Computed values

Crystal  Symmetry  Case  Theory  Remark  Result  measured
orthorhombic WNbO4  Cmmm, No. 65  (001) in-plane biaxial strain of +1%  GGA-PBE  without LO-TO splitting  highest phonon wavenumber at q = 0 (without LO–TO splitting) 639 cm^-1  -
hexagonal GaScO3  P63/mmc, No. 194  -  LDA  -  hole eff. mass (directional harmonic avg.) 1.046 m₀  -
rhombohedral ZrSiC2  R3m, No. 160  (0001) plane strained biaxially by +4.5%, remaining dimensions unchanged  PBEsol+SOC  -  calculated smallest direct gap 1.099 eV  -
orthorhombic SnSiO4  C2221, No. 20  (001) in-plane biaxial strain of +2%  GGA-PBEsol  -  unit cell dimension a 7.330 Å; b 7.356 Å; cell length c 7.424 Å; D_calc 3.497 g/cm^3; mean NN distance 1.692 Å; minimum first-shell coordination distance d_min of O 1.643 Å  -
trigonal Nb2SSe3  P3m1, No. 156  -  PBE+D3(BJ)  -  volume 21 Å³ per atom  -
AuIn4  Ccce  +1% biaxial strain in the (010) plane  GGA-PBEsol  -  volume 24 Å³ per atom  -
rhombohedral Nb2LiKO6  R3m, No. 160  R3m chemical order, 70% hetero-pairs  GGA-PBE  -  volume 15 Å³ per atom  -
rhombohedral Rb2TeCl3Br3  R3m, No. 160  uniaxially strained by +3% along [11-20]  MACE-MPA-0 (machine-learned potential)  -  volume 37 Å³ per atom  -
SrMn2As2  P-3m1  -1.6% biaxial strain in the (0001) plane  GGA-PBE  -  strain component in the direction normal to (0001) 0.875 %  -
monoclinic ZrSr2GeO6  C2/m, No. 12  -  GGA-PBE  -  volume 13 Å³ per atom  -
rhombohedral Ga5InN6  R3, No. 146  (11-20) in-plane biaxial strain of +0.8%  rev-vdW-DF2  -  hole eff. mass (directional harmonic avg.) 0.290 m₀  -
tetragonal SnO2  I4/m, No. 87  uniaxially strained by +1.6% along [001]  HSE06@PBE  -  calculated band gap 3.1 eV  unstrained SnO2 (phase not stated): band gap 3.6 eV (macroscopic bulk)
tetragonal AlCo2Mo  P4/mmm, No. 123  -  SevenNet-l3i5 (machine-learned potential)  -  ΔH_f -0.2 eV per atom  -
PbSc2B2O7  R32  +2% uniaxial strain along [0001]  PET-OMAD-S (machine-learned potential)  -  E(ε) − E(0) 1.293 meV/atom; uniaxial stress σ (positive in tension) 1.247 GPa  -
monoclinic Mo3W5  P2, No. 3  -  GGA-PBE  -  volume 16 Å³ per atom  -
tetragonal ZnSn2CuO4  P4mm, No. 99  -  r²SCAN  -  density of electronic states g(E) within roughly 0.2 eV on either side of the Fermi level 0.210 states/eV per atom  -
YZnGaO4  R3m  -  SevenNet-0 (machine-learned potential)  -  c44 61.23 GPa; Hill-averaged Poisson ratio 0.345; aggregate compressional wave velocity V_P 6.356 km s⁻¹; S-wave velocity of the polycrystalline material 3.095 km s⁻¹; Debye temperature from elastic constants 443.0 K  -
hexagonal InS  P-6m2, No. 187  -  PET-MAD-S 1.6+D3(BJ) (machine-learned potential)  -  volume 26 Å³ per atom  InS (Pnnm): volume 23.29 Å³/atom (diffraction)
cubic TiSrO3  Pm-3m, No. 221  uniaxially strained by +2.4% along [110]  GGA-PBEsol  -  lowest ω_opt(Γ) (< 0 if imaginary) -144.8 cm^-1; ε_∞ (isotropic average) 6.391; static refractive index n(0) averaged over directions 2.528  unstrained TiSrO3 (Pm-3m): refractive index 2.41 (visible light); unstrained TiSrO3 (cubic perovskite, Pm-3m): electronic permittivity 5.1 (single crystal, ellipsometry)
monoclinic AgHgPd2  C2/m, No. 12  (010) in-plane biaxial strain of +2%  PW91  doubtful: it includes the strain energy of another functional's geometry  E(ε) − E(0) 6.485 meV/atom  -
FeIr3Sn4  R3  +2.4% biaxial strain in the (0001) plane  GGA-PBEsol  not the ground state  calculated band gap 0.0 eV  -
VWS3Se  P3m1  -  TPSS  -  magnetic moment per atom 0.1 μB per atom  -
rhombohedral ZrHf4CN4  R3m, No. 160  uniaxially strained by +2.4% along [1-100]  PET-OMat-S (machine-learned potential)  -  volume 12 Å³ per atom  -
orthorhombic AlIn2P2As  Imm2, No. 44  -  GGA-PBE  -  volume 26 Å³ per atom  -